Calculated properties

- ordered ThSi₀.₅Ge₀.₅O₄ in I4̄m2, tetragonal: r2SCAN+D3(BJ) E_f -3.35 eV atom⁻¹
- AgBiP₂Se₆ in R3̄, rhombohedral, two-dimensional structure, N = 2 layers: PBE+D3(BJ) IP 5.43 eV
- C₂GePb₃ in P3m1, trigonal: LDA DOS within ~0.2 eV of E_F 0.241 states/eV per atom
- PdPtSi₂ in Pmn2₁, orthorhombic, (010) facet, 11.1 Å thick film: PET-OMat-S (machine-learned potential) surface energy per unit area 1.37 J/m^2
- ordered In₀.₂Ga₀.₄Al₀.₄Sb in R3m, rhombohedral: PET-OMAD-S (machine-learned potential) second-order elastic constant C44 21.99 GPa
- orthorhombic La₂O₇Ti₂ in Cmc2₁, orthorhombic: HSEsol calculated widest DOS gap near the Fermi level E_F 4.355 eV, calculated gap between the highest occupied and lowest unoccupied levels 4.355 eV [experiment: La2O7Ti2 (P21): optical gap 4.0 eV]
- ZnAs in Pbca, (010) surface, 11.0 Å film: PBE average nearest-neighbor distance 2.475 angstrom, distance between the top and bottom atomic planes of the slab 9.089 angstrom, shortest interatomic distance 2.449 angstrom
- B20 CoGe in P2₁3, cubic, zinc incorporated on the germanium sublattice (ZnGe), substituted fraction x = 1/16: PET-OMat-S (machine-learned potential) substitution energy 0.15 eV
- NbSTe, two-dimensional structure: HSEsol calculated electronic band gap 0.00 eV
- CN₃Zr₆ in R3, rhombohedral, fluorine incorporated on the nitrogen sublattice (FN) (site 1 of 3), substituted fraction x = 1/9: PBE DOS within ~0.4 eV of E_F 0.527 states/eV per atom
- double perovskite Ba₂O₆TaY in Fm3̄m, cubic: r2SCAN a-axis lattice constant 8.462 angstrom, density 7.020 g/cm3, average nearest-neighbor distance 2.220 angstrom, shortest interatomic distance 1.997 angstrom [experiment: a = 8.435 Å (diffraction)]
- CuPt-ordered Ga₀.₅Al₀.₅As in R3m, rhombohedral, (112̄0) facet, 4.1 Å thick film: LDA (remark: doubtful: it includes the strain energy of another functional's geometry) surface energy per unit area 0.69 J/m^2
- Cu₂O₃Sr in Cmmm, orthorhombic, (100) facet, 7.8 Å thick film: LDA (remark: doubtful: it includes the strain energy of another functional's geometry) surface energy per unit area 1.23 J/m^2
- Ni₂PtSi₄Ti in Pm, monoclinic, cobalt incorporated on the nickel sublattice (CoNi) (site 1 of 2), substituted fraction x = 1/8: r2SCAN+rVV10 (remark: doubtful: it includes the strain energy of another functional's geometry) substitution energy 0.25 eV
- AlBiNi₂ in Pmn2₁, orthorhombic: PET-OMat-S (machine-learned potential) (remark: without LO-TO splitting) ω_max(Γ) 312 cm⁻¹
- AlGa3N4 in P-43m, Mg substituting for Al, 1 in 4: r2SCAN a-axis lattice constant 4.491 angstrom, mean dopant-site bond length (CN = 4) 2.038 angstrom, atomic volume change ΔΩ/Ω_0 1.335 %
- CdMg₂O₄Sn in Pm, monoclinic, silver incorporated on the magnesium sublattice (AgMg) (site 1 of 2), substituted fraction x = 1/8: MS2 (remark: doubtful) calculated widest DOS gap near the Fermi level E_F 0.454 eV
- 1T-HfSe₂, two-dimensional structure, layer number N = 1: r2SCAN+rVV10 cleavage energy 0.30 J/m^2
- 3R-MoSe₂: HSE06@PBE calculated electronic band gap 1.15 eV [experiment: MoSe2 (R3m): optical gap 1.54 eV (nanostructure, 1 layer, photoluminescence)]
- ordered In₀.₂Al₀.₈P₀.₆As₀.₄ in R3m, rhombohedral, neutral antisite aluminum on the phosphorus sublattice (AlP) (next to 3 Al and 1 In), 40-atom simulation cell: r2SCAN average nearest-neighbor outward relaxation at the defect site 0.144 angstrom, largest displacement magnitude among host-lattice atoms 0.168 angstrom
- zinc-blende AsIn in F4̄3m, cubic: PBEsol (remark: doubtful: the k-mesh, or the interpolation on it, may be too coarse) polycrystalline shear modulus in the Voigt-Reuss-Hill approximation 18.69 GPa, Young's modulus (Voigt–Reuss–Hill average) 50.43 GPa, second-order elastic constant C11 73.80 GPa, second-order elastic constant C12 46.80 GPa, second-order elastic constant C44 23.23 GPa, Poisson's ratio from the Hill-averaged bulk and shear moduli 0.349 [experiment: shear modulus 30.5 GPa (isotropic average), Young's modulus 76 GPa (polycrystal), C11 83.29 GPa (zincblende, 298 K, n-type, ultrasound), C12 45.26 GPa (zinc blende, 300 K), C44 39.6 GPa (single crystal, 300 K), Poisson's ratio 0.282 (isotropic average of measured elastic constants)]
- Mg2SnSiN4 in I-4, S substituting for N, 1 in 20: PBE substitution energy 1.67 eV
- ReSiTi in P6̄2m, hexagonal, (101̄0) facet, 13.8 Å thick film: SevenNet-0 (machine-learned potential) surface energy per unit area 1.94 J/m^2
- O₄ScTa in Cmmm, orthorhombic, (100) facet, 10.0 Å thick film: PBEsol average nearest-neighbor distance 1.931 angstrom, distance between the top and bottom atomic planes of the slab 9.335 angstrom, shortest interatomic distance 1.832 angstrom